DFT results

Calculations on NiSc2Ti3N6 (C2/m, no. 12) with r2SCAN meta-GGA (remark: the magnetic order is undecided) yield a largest atomic moment of 0.82 μB, a magnetisation of 0.08 T, a size of the spin polarisation at Fermi level of 38 % and a lead of parallel spins over the best other order of 0.0 meV per magnetic atom.
With r2SCAN meta-GGA, we obtain for Sr3Sn3Bi4 (P2_1/m, no. 11) (nonmagnetic calculation) a calculated band gap of 0.00 eV.
With r2SCAN+U, we obtain for BaMnTaO5 (P-1, no. 2) a calculated band gap of 1.25 eV.
Calculations on Cr2GeB (P63/mmc) with r2SCAN meta-GGA yield a net magnetic moment of 0.00 μB per atom.
Calculations on RbSrSi2NH6F22 (P1, no. 1) with r2SCAN meta-GGA yield a formation energy of -2.32 eV per atom.
Calculations on Ni3Cu13 (Amm2) with r2SCAN meta-GGA yield a net magnetic moment of 0.00 μB per atom.
Calculations on the (012) surface of Y2CrNiSi4 (Pmmn) with r2SCAN meta-GGA yield a surface energy of 1.59 J/m².
With r2SCAN meta-GGA, we obtain for V2Cr3Si (P-1, no. 2) a calculated band gap of 0.00 eV.
With r2SCAN+rVV10, we obtain for SmBe2ScS5 (Amm2) a density of 3.76 g/cm³, an energy above competing phases of 82 meV/atom and a states at Fermi level of 0.04 per eV per atom.
With r2SCAN meta-GGA, we obtain for Nb7S8 (P3m1, no. 156) (remark: the magnetic order is undecided) a net magnetic moment of 0.00 μB per atom.
With r2SCAN+rVV10, we obtain for CaAlC2 (P-1, no. 2) a net magnetic moment of 0.00 μB per atom.
Calculations on ScTa6Ge (P4/nmm, no. 129) with r2SCAN meta-GGA (remark: the magnetic order is undecided) yield a largest atomic moment of 0.33 μB, a magnetisation of 0.00 T, a size of the spin polarisation at Fermi level of 0.00 % and a lead of parallel spins over the best other order of 0.0 meV per magnetic atom.
With r2SCAN+rVV10, we obtain for WSi2O7 (P2_1, no. 4) a density of 4.49 g/cm³, an energy above competing phases of 34 meV/atom and a cohesive energy of 6.53 eV/atom.
Calculations on ordered Rb0.25K0.5Li0.25Ge0.5Si0.5 (Pnma, no. 62) with HSE06 hybrid DFT yield a calculated least direct gap of 2.06 eV and a calculated band gap with spin-orbit coupling of 2.00 eV.
Calculations on CsCeCdSe3 (Cmcm, no. 63) with r2SCAN+rVV10 yield a volume of 32.9 Å³ per atom. Experimentally, it has a volume of 32.91 Å³/atom (153 K, diffraction).
Calculations on Y2AgCuO4 (P-4m2) with r2SCAN meta-GGA yield a largest atomic moment of 0.48 μB, a magnetisation of 0.00 T, a size of the spin polarisation at Fermi level of 0.00 % and a lead of parallel spins over the best other order of -39 meV per magnetic atom.
With r2SCAN meta-GGA, we obtain for Mn5NiSi6 (P21/m) a density of 5.43 g/cm³, an energy above competing phases of 116 meV/atom, a cohesive energy of 4.31 eV/atom and a states at Fermi level of 0.41 per eV per atom.
Calculations on Ir2PdGe (Cm, no. 8) with r2SCAN meta-GGA yield a density of 15.72 g/cm³, an energy above competing phases of 63 meV/atom, a cohesive energy of 5.77 eV/atom and a states at Fermi level of 0.57 per eV per atom.
With r2SCAN meta-GGA, we obtain for Co2FeAl (P4/mmm, no. 123) a formation energy of -0.36 eV per atom. Experimentally, Co2FeAl (alloy, Pm-3m) has a formation enthalpy of -90 kJ/mol (298 K, high-temperature direct synthesis calorimetry).
Calculations on InNb2O6 (C2/m, no. 12) with r2SCAN meta-GGA yield a density of 5.41 g/cm³, an energy above competing phases of 109 meV/atom, a cohesive energy of 6.10 eV/atom and a states at Fermi level of 0.35 per eV per atom.
Calculations on PNTe (P-62m, no. 189) with r2SCAN+rVV10 yield a formation energy of 0.04 eV per atom.
Calculations on InAlO3 (R3c, no. 161) with HSE06 hybrid DFT yield a formation energy of -2.33 eV per atom.
Calculations on HgNi3O4 (R-3m, no. 166) with r2SCAN+U yield a volume of 10.3 Å³ per atom.
With r2SCAN+rVV10, we obtain for Ca5As3 (P6_3/mcm, no. 193) (remark: the magnetic order is undecided) a largest atomic moment of 0.06 μB, a magnetisation of 0.05 T and a size of the spin polarisation at Fermi level of 3 %.
With r2SCAN+rVV10, we obtain for LiGeTe2 (P-1, no. 2) a formation energy of -0.48 eV per atom.
Calculations on SrMn2Co2AlGe2Si (P4mm, no. 99) with r2SCAN meta-GGA yield a largest atomic moment of 3.49 μB, a magnetisation of 0.08 T, a size of the spin polarisation at Fermi level of 9 % and a lead of parallel spins over the best other order of -11.6 meV per magnetic atom.
With r2SCAN meta-GGA, we obtain for ScGa2N3 (Pnma, no. 62) a density of 5.39 g/cm³, an energy above competing phases of 260 meV/atom and a cohesive energy of 4.91 eV/atom.
Calculations on MgBeC (P4/nmm, no. 129) with HSE06 hybrid DFT yield a calculated band gap of 2.17 eV.
With r2SCAN+rVV10, we obtain for Nd2Pd3Sb4 (P6_3/mcm, no. 193) (remark: 4f moments left out) a net magnetic moment of 0.00 μB per atom.
Calculations on Co2Pd5TlAs2 (I4/mmm) with r2SCAN meta-GGA yield a largest atomic moment of 1.00 μB, a magnetisation of 0.00 T, a size of the spin polarisation at Fermi level of 0.00 % and a lead of parallel spins over the best other order of -11 meV per magnetic atom.
Calculations on Mn2SiTe4 (Pccm, no. 49) with r2SCANh yield a calculated least direct gap of 2.24 eV, a calculated band gap with spin-orbit coupling of 1.77 eV, a density of 4.47 g/cm³ and an energy above competing phases of 20 meV/atom.
With r2SCAN meta-GGA, we obtain for K3Ti2NH3OF15 (P1, no. 1) a shear modulus of 6 GPa and a Young's modulus of 16 GPa.